Simulation summary

Formula  Symmetry  Case  Theory  Computed band gap [eV]  experiment
SeZn  -  -  DFT (PBEsol)  1.24  band gap 2.71 eV (298 K)
ScAl3N4  Pm-3m  at 8 GPa  WC  1.95  -
CdCl2-type CoCl2  R-3m  -  DFT (PBEsol)  0.00  optical gap 3.35 eV (single crystal, charge-transfer absorption edge)
33R-CSi  -  +1% uniaxial strain along [1-100]  DFT (PBE)  1.93  unstrained CSi (33R, R3m): band gap 3.0 eV